TiWMn (I4mm) was studied in DFT-r2SCAN, where its volume per atom equals 14.1 Å^3/atom. Within DFT-r2SCAN, TiAu3 (Pmmn) is found to have a volume per atom of 16.9 Å^3/atom. Within HISS, SrPtSn2Ge (I4mm) is found to have a volume per atom of 23.8 Å^3/atom. Nb4Ta3Mo2 (P-3m1) was studied in HSEsol+SOC, where its volume per atom equals 16.9 Å^3/atom. CsRbK2Cl4 (P2/m) was studied in DFT-r2SCAN, where its volume per atom equals 35.2 Å^3/atom. NaCl-type LuBi (uniaxially strained by -1% along [001]) was studied in PET-OMAD-S (machine-learned potential), where its volume per atom equals 29.7 Å^3/atom. Within DFT-r2SCAN, ordered Mg0.5Hg0.5Se0.5Te0.5 (Pmm2) is found to have a volume per atom of 31.1 Å^3/atom. TaVSi3C5 (P3m1) was studied in DFT-PBEsol, where its volume per atom equals 11.2 Å^3/atom. Within HSE06+D3, In2TeSe (P-6m2) (P-6m2 order with 33% unlike pairs) is found to have a volume per atom of 33.1 Å^3/atom. Within HSEsol, Ti2MoGe2 (P4/mbm) is found to have a volume per atom of 15.0 Å^3/atom. TaCo (P4/mmm) was studied in DFT-PBEsol, where its volume per atom equals 13.7 Å^3/atom. La2Ni4InSi3 (P-4m2) was studied in DFT-PBEsol, where its volume per atom equals 16.7 Å^3/atom. Sc5Sb4Se (I4/m) (uniaxially strained by +0.75% along [100]) was studied in PET-OMAD-S (machine-learned potential), where its volume per atom equals 23.6 Å^3/atom. Ba5Zn6 (P-6m2) was studied in SCAN+rVV10, where its volume per atom equals 29.9 Å^3/atom. MnGe4S5 (I4) was studied in DFT-r2SCAN (remark: not the ground state), where its volume per atom equals 20.7 Å^3/atom. Within DFT-r2SCAN, ordered Y3Sc0.5Ga0.5N4 (P2/m) is found to have a volume per atom of 13.6 Å^3/atom. C2H6Hg2O6Te2 (C2/c) (at 6 GPa) was studied in r2SCAN+D4, where its volume per atom equals 10.3 Å^3/atom. Within DFT-PBEsol, Ru2CoPtNi2 (P4mm) is found to have a volume per atom of 12.2 Å^3/atom. Ca2Ga2O5 (Ima2) (biaxially strained by -1% in the (001) plane) was studied in DFT-r2SCAN, where its volume per atom equals 12.0 Å^3/atom. Within DFT-PBEsol, In6TaVO8 (Pmm2) (biaxially strained by -1.6% in the (001) plane) (remark: doubtful: the cell isn't fully relaxed) is found to have a volume per atom of 18.4 Å^3/atom. Within DFT-PBEsol, UCu2Si2 (P4/nmm) (+3% biaxial strain in the (100) plane) is found to have a volume per atom of 15.6 Å^3/atom. As measured, unstrained UCu2Si2 (I4/mmm) has a volume of 15.75 Å³/atom (diffraction). MnNiF6 (R-3) was studied in vdW-DF2, where its volume per atom equals 12.0 Å^3/atom. Within DFT-HSE06, PbCd2STe2 (Imm2) (biaxially strained by +0.5% in the (001) plane) is found to have a volume per atom of 35.4 Å^3/atom. Within MACE-MPA-0 (machine-learned potential), KRb2Ag3O6 (C2/m) is found to have a volume per atom of 18.0 Å^3/atom.